Computed values

Li2ScTlS2Se2 (space group P1)
functional: DFT-r2SCAN
remark: without LO-TO splitting
highest-frequency Γ mode without LO–TO splitting: 354 1/cm

Rb2H4SeSI2 (space group Pmm2)
functional: DFT-HSE06
remark: doubtful: it includes the strain energy of another functional's geometry
ΔE_mix vs. Pmma RbH2SeI and Pmma RbH2SI: -0.220 meV atom⁻¹

Ti2Ir2BiSb (space group P-4m2)
functional: optB88-vdW
remark: without LO-TO splitting
highest-frequency Γ mode without LO–TO splitting: 250 1/cm

Ba2YAu5S6 (space group C2/m), at the lattice parameters of Ba2YAg5S6
functional: DFT-HSE06
computed Eg^dir: 1.806 eV

zinc blende gallium antimonide (space group F-43m)
functional: PET-OMAD-S (machine-learned potential)
remark: without LO-TO splitting
highest-frequency Γ mode without LO–TO splitting: 214 1/cm
expt.: highest zone-centre phonon 225.6 cm⁻¹ (zinc blende, Raman scattering)

tetragonal yttrium dicarbide
functional: DFT (LDA)
DOS within ~0.2 eV of EF: 0.250 states/eV per atom
average electron speed at the Fermi level: 9.612 10⁵ m/s

alpha-sodium aluminate
functional: G0W0+BSE
index of refraction at 589 nm (excitons included): 1.738
expt.: NaAlO2 (Pna21): refractive index 1.566 (at 589 nm)

InGa5N6 (space group P3m1)
functional: DFT-PBEsol
atomic volume: 12.0 Å³ per atom

KSc2NbO6 (space group R3)
functional: DFT (LDA)
remark: doubtful: it includes the strain energy of another functional's geometry
formation energy: -3.32 eV atom⁻¹

gold (space group Fm-3m), uniaxially strained by -0.75% along [111]
functional: DFT-r2SCAN
remark: doubtful: the cell may not be fully relaxed
basal-plane resistivity due to electron-phonon scattering at 300 K: 2.915 μΩ·cm
phonon-limited resistivity along the c axis at 300 K: 2.815 μΩ·cm
electron-phonon coupling constant λ: 0.211
electron MFP at 300 K: 30.67 nm
expt.: unstrained Au (Fm-3m): resistivity 2.4 μΩ cm (300 K), electron–phonon coupling constant 0.13 (femtosecond pump-probe reflectivity); unstrained Au (fcc, Fm-3m): resistivity 2.2 μΩ cm (293 K)

CaGa3 (space group Pm-3m)
functional: DFT (LDA)
DOS within ~0.2 eV of EF: 0.407 states/eV per atom
average electron speed at the Fermi level: 9.659 10⁵ m/s
Hill-averaged shear modulus GH: 41.33 GPa
E_VRH: 99.42 GPa
c11: 103.0 GPa
c12: 32.08 GPa

Cd6ZnTe7 (space group R3m)
functional: r²SCAN+rVV10
me*: 0.10 m_e

Ba2Cu2STeSe (space group Cm)
functional: DFT-r2SCAN
atomic volume: 26.1 Å³ per atom

Ti3S2Te4 (space group P3m1), under 6 GPa pressure
functional: BEEF-vdW
atomic volume: 22.2 Å³ per atom

Mg2Zn2STe2Se (space group Pm)
functional: DFT (LDA)
remark: doubtful
⟨ε∞⟩: 6.665
mean long-wavelength refractive index: 2.582

Ca2CdTeO6 (space group R3)
functional: DFT-HSE06
remark: doubtful: it includes the strain energy of another functional's geometry
formation energy: -1.98 eV atom⁻¹